PBE0@PBE gives Ga6P2As3Sb (No. 8) (strained +2.25% in shear between [100] and [010]) (remark: doubtful: a single step from semilocal orbitals may not be sound here) a calculated E_g^dir of 1.474 eV.
GGA-PBE gives Ni3Pd (No. 65) a total magnetic moment per atom of 0.6 μ_B/atom. When Ni0.75Pd0.25 (alloy, Fm-3m) is measured, the saturation moment per atom is 0.59 μB.